First-principles data

Within optB88-vdW, Hf3Si2 (P4/mbm) is found to have an average DOS within approximately ±0.4 eV of the Fermi level of 0.671 states/eV per atom.
A V_Tl^{0} center in CaTl3 (Pm-3m) (32-atom cell, Ca-rich) was studied in PET-MAD-S 1.6 (machine-learned potential), where its formation energy equals 0.3 eV.
Within LDA, a v_V^{0} center (4-fold site) in V3Mn2Al2 (R-3m) (28-atom cell) (remark: doubtful) is found to have an average DOS within approximately ±0.4 eV of the Fermi level of 0.848 states/eV per atom, a spin polarization around the Fermi energy of -13.05 %, a total spin magnetic moment of the cell of 8.678 μ_B and a highest spin magnetic moment among all atomic sites of 2.849 μ_B.
Within r²SCAN, the (010) surface of La2Fe2Al2C (C2/m) (10.5 Å film) is found to have a calculated bandgap energy of 0.0 eV.
Hf5Fe4Cu (P4/mmm) was studied in MACE-MPA-0 (machine-learned potential), where its atomic volume equals 16 Å³/atom.
Within r²SCAN, the (010) surface of Cd4ZnS4Se (Imm2) (8.1 Å film) is found to have an ionization potential (IP) of 6.1 eV.
Within GGA-PBEsol, Cs2ReFBr5 (I4mm) (remark: not the ground state) is found to have an effective mass of electrons of 1.23 m0.
Within GGA-PBEsol, the (110) face of AuGeP2 (I-42d) (7.8 Å film) is found to have a specific surface energy of 0.6 J/m².
Within GGA-PBEsol, a Ni_Al center in YPd5Al2 (Fmmm) (1 in 8) is found to have an average DOS within approximately ±0.4 eV of the Fermi level of 0.402 states/eV per atom.
Within GGA-PBEsol, a Bi_Si center (site 2 of 2) in Co6Hf2ZrSi6 (Fmmm) (1 in 18) is found to have an average DOS within approximately ±0.4 eV of the Fermi level of 0.600 states/eV per atom.
The (0001) face of Ba3MnN3 (P63/m) (13.6 Å film) was studied in HSE06 (remark: doubtful: it includes the strain energy of another functional's geometry), where its specific surface energy equals 0.4 J/m².
Sr2UNiO6 (Fm-3m) was studied in HISS, where its atomic volume equals 14 Å³/atom.
A nanosheet of PdNb2Te6 (C2/m) (2 layers) was studied in rVV10, where its electron work function equals 4.8 eV.
Within r²SCAN, Ga substituting for Zn in AgZn4In (F-43m) (1 in 16) is found to have an a of 7.434 angstrom, a doped-site bond distance d_avg, averaged over the 6 nearest neighbours of 2.797 angstrom and a lattice volume change on a per-atom basis of 3.715 %.
When GeN2 (Pa-3) is measured, a = 4.67 Å. Within r²SCAN, pyrite-type GeN2 is found to have an a of 4.678 angstrom, a density of 6.529 g/cm3, a mean nearest-neighbour distance of 1.639 angstrom and a shortest nearest-neighbor distance of 1.453 angstrom.
S substituting for N (site 7 of 7) in Zr4V3N7 (R3m) (14.3% S) was studied in GGA-PBEsol, where its average DOS within approximately ±0.4 eV of the Fermi level equals 0.621 states/eV per atom, its spin polarization around the Fermi energy equals 5.48 %, its total spin magnetic moment of the cell equals 0.449 μ_B and its highest spin magnetic moment among all atomic sites equals 0.233 μ_B.